Sn2Ge3C (P3m1) (+2.4% biaxial strain in the (10-10) plane) was studied in DFT-r2SCAN, where its lattice constant c equals 10.12 Å, its density equals 5.570 g/cm³, its mean distance to the nearest neighbour equals 2.315 Å, its shortest distance from Ge to its first shell of neighbours equals 2.017 Å, its longest distance from Ge to its first shell of neighbours equals 2.576 Å and its strain normal to the (10-10) plane equals -1.372 %. Within LAK, Sr₂YFeO₆ (Fm-3m, #225) (remark: not the ground state) is found to have a formation energy of -2.75 eV per atom. Ir₄P₄Te₃S (R3, #146) (+1.5% (0001) biaxial strain) was studied in DFT-PBEsol, where its volume equals 17.8 Å³ per atom. Within DFT-PBEsol, silver aluminum diselenide (AgAlSe₂) (R-3m, #166) is found to have a volume of 22.7 Å³ per atom. As measured, AgAlSe2 (I-42d) has a volume of 23.83 Å³/atom (diffraction). Pb₂SnI₆ (C2/m, #12) was studied in rVV10, where its hole mass (harmonic mean over directions) equals 0.728 m_e, its shear modulus (Hill average) equals 6.82 GPa, its Young's modulus (Hill average) equals 17.99 GPa and its Poisson's ratio (Hill average) equals 0.319. Within DFT-r2SCAN, Co₂GaGe (Fm-3m, #225) (+3% (001) biaxial strain) (remark: without LO-TO splitting) is found to have a highest zone-center phonon of 215 cm⁻¹. Within DFT-r2SCAN, NbVFe (Imma, #74) (+1.2% (010) biaxial strain) (remark: without LO-TO splitting) is found to have a highest zone-center phonon of 378 cm⁻¹. cadmium carbodiimide (CdCN₂) (R-3m, #166) (+2.4% shear deformation between [11-20] and [1-100]) was studied in AK13, where its theoretical band gap equals 2.95 eV. Within DFT-r2SCAN, Rb2HfFBr5 (I4mm) is found to have a formation energy of -2.26 eV per atom. InGa2Al3As6 (P3m1) was studied in LDA (VWN), where its theoretical band gap equals 0.40 eV. Within DFT-HSE06, ScZr₃Ge₂ (P-4m2, #115) (remark: doubtful: it includes the strain energy of another functional's geometry) is found to have a formation energy of -0.72 eV per atom. Within DFT-PBEsol, B2 PdCu (-1.5% (111) biaxial strain) is found to have a volume of 12.8 Å³ per atom. In experiments on unstrained PdCu (Pm-3m), the volume is 13.34 Å³/atom (diffraction). Within PBEsol+DMFT, Ta₂HfMoP₄ (P3m1, #156) is found to have a largest lasting moment of a d shell in the paramagnet of 0.102 μB, a largest instantaneous moment of a d shell of 1.740 μB and a mass enhancement of the quasiparticles of 1.025. Within MN15, BaPb₃O₄ (I4mm, #107) (+0.75% uniaxial deformation along [100]) is found to have a theoretical smallest direct gap of 4.495 eV. InAl₂GaBAs₅ (Cm, #8) ((001) biaxial strain, ε_∥ = +3%, ε_⊥ = 0) was studied in DFT-PBEsol, where its energy relative to the unstrained cell equals 19.32 meV/atom and its mean in-plane stress, positive in tension equals 4.476 GPa. Within r²SCAN+rVV10, CoAsO4 (C2/m) is found to have a theoretical smallest direct gap of 2.035 eV. Within TM, CaBe₂PAs (I4mm, #107) (in the SrBe₂PAs lattice) is found to have a theoretical band gap of 0.72 eV. BeZnSeTe (Pmm2, #25) (+2.4% uniaxial deformation along [001]) was studied in DFT-PBEsol, where its energy relative to the unstrained cell equals 2.489 meV/atom and its uniaxial stress, positive in tension equals 1.568 GPa. Within HSE06+D3(BJ), HfTi₂S₆ (P-31m, #162) (-0.5% (0001) biaxial strain) is found to have a theoretical smallest direct gap of 1.470 eV, an energy relative to the unstrained cell of 0.581 meV/atom and a mean in-plane stress, positive in tension of -1.002 GPa. Sr₂AuSb (Amm2, #38) was studied in GAM (remark: doubtful: it relaxed to a cell whose proportions differ from the given one's by over 8%), where its elastic Debye temperature equals 147.9 K. Within DFT-PBEsol, ZrSiNbN₃ (P3m1, #156) (remark: without LO-TO splitting) is found to have a highest zone-center phonon of 705 cm⁻¹. YZr2Al6 (P6/mmm) was studied in MACE-MPA-0 (machine-learned potential), where its formation energy equals -0.45 eV per atom. BiMoN₃ (Pmc2₁, #26) was studied in DFT-r2SCAN, where its lowest optical phonon at the zone centre (negative if imaginary) equals 39.91 cm⁻¹. Within DFT-r2SCAN, AuSnBi (F-43m, #216) (remark: without LO-TO splitting) is found to have a highest zone-center phonon of 88 cm⁻¹.